Simulation summary

DFT-LDA gives tetragonal Pb2TiSnO6 (space group P4mm) (remark: doubtful: it relaxed to a cell whose proportions differ from the given one's by over 8%) a volume per atom of 12.7 Å^3/atom.
GGA-PBE predicts that rhombohedral RuCo3Si4 (space group R3) (-1.5% biaxial strain in the (0001) plane) has a volume per atom of 11.4 Å^3/atom.
GGA-PBEsol gives VGeSi (space group P4mm) a volume per atom of 13.4 Å^3/atom.
GGA-PBEsol predicts that tetragonal EuBi3 (space group P4/mmm) (-0.75% biaxial strain in the (001) plane) has a volume per atom of 29.7 Å^3/atom.
MACE-MPA-0 (machine-learned potential) gives orthorhombic strontium zirconate (space group Amm2) a volume per atom of 14.9 Å^3/atom. In the lab, SrZrO3 (Pnma) shows a volume of 13.79 Å³/atom (diffraction).
GGA-PBE predicts that delta-hafnium nitride (-1.5% biaxial strain in the (001) plane) has a volume per atom of 11.5 Å^3/atom. Experimentally, unstrained HfN (Fm-3m) has a volume of 11.53 Å³/atom (diffraction).
DFT-LDA predicts that indium nitride (-3% biaxial strain in the (10-10) plane) has a volume per atom of 14.5 Å^3/atom. As measured, unstrained InN (P63mc) has a volume of 15.39 Å³/atom (diffraction).
GGA-PBE gives wurtzite aluminum antimonide (+1.2% biaxial strain in the (11-20) plane) a volume per atom of 30.8 Å^3/atom. In the lab, unstrained AlSb (F-43m) shows a volume of 28.86 Å³/atom (diffraction).